At the HSE level, beta-Li3TaO4 (C2/c) shows a calculated least direct gap of 6.30 eV. Measurements on Li3TaO4 (C2/c) find a smallest direct gap of 4.85 eV (diffuse reflectance).
At the HSE level, WO2Br2 (Cc) shows a calculated least direct gap of 2.08 eV.
At the HSE level, CaSnS2 (I41/amd) shows a calculated least direct gap of 0.99 eV.
At the HSE level, KAlMo2O8 (R-3) shows a calculated least direct gap of 5.53 eV.
At the HSE level, CuScTe2 (P3m1) shows a calculated least direct gap of 1.61 eV and a density of 5.74 g/cm³.
According to HSE, beta-CdP2 (P43212) has a calculated least direct gap of 2.30 eV. As measured, CdP2 (P43212) has a band gap of 2.02 eV (single crystal, 293 K).
At the HSE level, Ba2Mn2SbAsF2 (P4mm) shows a calculated least direct gap of 1.46 eV.
According to HSE, TlFeOF2 (P4/mmm) has a calculated least direct gap of 2.78 eV.
At the HSE level, Ba2ThMn2As4 (C2/m) shows a calculated least direct gap of 1.01 eV and a density of 6.10 g/cm³.
According to r2SCAN+rVV10, TlPbOF (Pmn21) has a calculated least direct gap of 2.89 eV.
According to HSE, Hg2Zn2TeSe3 (C2) has a calculated least direct gap of 0.93 eV.
According to HSE, Sn2(BO3)Cl (P321) has a calculated least direct gap of 3.90 eV.
According to HSE, Na2SnI4 (Cmcm) has a calculated least direct gap of 2.07 eV.
According to HSE, LaIn3O6 (R-3) has a calculated least direct gap of 4.00 eV, a density of 6.25 g/cm³ and an energy above competing phases of 60 meV/atom.
According to r2SCAN+rVV10, RbBr3 (P4/mmm) has a calculated least direct gap of 1.87 eV.
According to HSE, SnBr2 (Pnma) has a calculated least direct gap of 3.52 eV. When SnBr2 (Pnma) is measured, the band gap is 3.5 eV (single crystal, 300 K, optical absorption).